Computed values

* Pt4Si3Ge in Pm: PET-OMat-S (machine-learned potential) highest Gamma-point phonon wavenumber of the calculated cell 392.1 1/cm, ΔE_mix vs. Pnma PtSi and Pnma PtGe 5.029 meV atom⁻¹
* Ga4Se2STe3 in Cm: PBE+D3(BJ) density of states N(E) averaged over approximately E_F ± 0.4 eV 0.248 states/eV per atom, ΔE_mix vs. Cm Ga4Se3Te3 and Cm Ga4S3Te3 -12.47 meV atom⁻¹
* rhombohedral GeSe in R3m: MACE-MPA-0 (machine-learned potential) volume 24 A^3/atom [measured: GeSe (Pnma): volume = 22.57 Å³/atom (diffraction)]
* GeSi2 in P3m1, point defect As_Si (next to 4 Si), 1 of 16 replaced: DFT-HSE06 (remark: doubtful) net spin magnetization integrated over the cell 0.500 μ_B, maximum local spin moment 0.005 μ_B
* WSSe in P-6m2, point defect Bi_Se, 1 of 8 replaced: PBE+D3(BJ) (remark: doubtful: the moment doesn't fit the electron count, so bands are partly filled on this k-mesh) net spin magnetization integrated over the cell 0.748 μ_B, maximum local spin moment 0.085 μ_B
* TaMn2Al in Fm-3m: SevenNet-l3i5 (machine-learned potential) formation enthalpy -0.3 eV per atom
* BeTiB in P-6m2, point defect Ti_Be[0], 24-atom host supercell: DFT-PBE average outward relaxation of the first-neighbor shell around the defect 0.100 Å, largest displacement magnitude among host-lattice atoms 0.227 Å
* GaS in R-3m: PBE+D3(BJ) direction-averaged hole mass m_h (harmonic mean) 0.389 m₀
* RuFe2Ni in P4/mmm, (110) slab, t_film = 6.3 Å: DFT-PBE total magnetic moment per atom 1.5 Bohr magnetons per atom
* In in P63/mmc, (10-10) slab, t_film = 11.4 Å: PET-OMat-S (machine-learned potential) surface energy γ 0.3 J m⁻² [measured: In (phase not stated): mean surface energy = 0.674 J/m² (high temperature, printed temperature unit doubtful)]
* 4H-GaSe, 2D sheet, 2-layer-thick film: PBE+D3(BJ) theoretical smallest direct gap 1.555 eV [measured: GaSe (P63mc): band gap = 3.5 eV (film, 1 layer, 77 K, scanning tunnelling spectroscopy)]
* ZnSnO3, (001) thin film, ≈12-Å-thick layer: DFT-PBE theoretical smallest direct gap 1.666 eV